DFT results

In the lab, undoped ZrTe5 (orthorhombic Cmcm) shows a band gap of 0.01 eV (single crystal, 2 K, magneto-optical transmission). Pd_Zr in orthorhombic zirconium pentatelluride (ZrTe5) (Cmcm, no. 63) (1 out of 6) was studied in DFT-HSE06, where its theoretical largest Eg near the Fermi energy equals 0.201 eV and its theoretical energy gap between occupied and unoccupied states equals 0.201 eV.
V_Mg^{0} (8-fold site) in tetragonal Mg4Y5Ag intermetallic (P4/mmm, no. 123) (40-atom supercell) was studied in DFT-r2SCAN, where its avg. 1NN radial relaxation around the defect (+ outward, − inward) equals -0.052 angstrom and its maximum host-atom displacement equals 0.076 angstrom.
Within DFT-r2SCAN, Sr_Y^{0} in cubic SrYPb6 intermetallic (Fm-3m, no. 225) (32-atom supercell) is found to have an avg. 1NN radial relaxation around the defect (+ outward, − inward) of 0.078 angstrom and a maximum host-atom displacement of 0.078 angstrom.
Within DFT-r2SCAN, Sc_V in wolframite-type indium vanadate (1 out of 4) is found to have an energy of substitution of 1.7 eV.
Within DFT-PBEsol, the (001) surface of Y5GeTe4 (I4/m) (6.0 Å film) is found to have a theoretical Eg of 0.0 eV.
An ultrathin sheet of tetragonal Ta2Se (tantalum selenide) (P4/nmm, no. 129) (3-layer stack) was studied in rMS-RPBEl, where its vacuum work function equals 3.5 eV.
Within DFT-PBEsol, a (001) thin film of La2SnO (lanthanum tin oxide) (≈9-Å-thick layer, indices in the ordered crystal's lattice basis) is found to have a cell parameter a of 4.714 angstrom, an avg. NN distance rNN of 2.588 angstrom and a vertical distance between the top and bottom atoms of 6.121 angstrom.
Pt substituting for Zn in ilmenite-type ZnGeO3 (R-3) (1 in 8) was studied in PBEsol+U, where its total spin magnetic moment of the cell equals 1.999 μB and its maximum site-projected spin moment equals 1.305 μB.
rhombohedral Pd3Te2 (palladium telluride) (R32, no. 155) was studied in HISS, where its theoretical Eg equals 0.0 eV.
Within DFT-r2SCAN, Pt_Pd (site 2 of 2) in tetragonal Fe3Pd2 intermetallic (P4/mmm, no. 123) (doped with 25% platinum) is found to have a density of states within about 0.4 eV of the Fermi energy of 0.625 states/eV per atom, a DOS spin polarization near EF of -61.92 %, a total spin magnetic moment of the cell of 19.66 μB and a maximum site-projected spin moment of 3.302 μB.
Within r²SCAN+D3(BJ), Br_S (site 7 of 8) in trigonal ordered Mg0.25Zn0.75S (P3m1, no. 156) (1 out of 24) (remark: doubtful) is found to have a total spin magnetic moment of the cell of 0.000 μB and a maximum site-projected spin moment of 0.000 μB.
Within HSEsol, the (100) surface of InAl5As6 (C2) (18.3 Å film) is found to have an EA of 4.2 eV.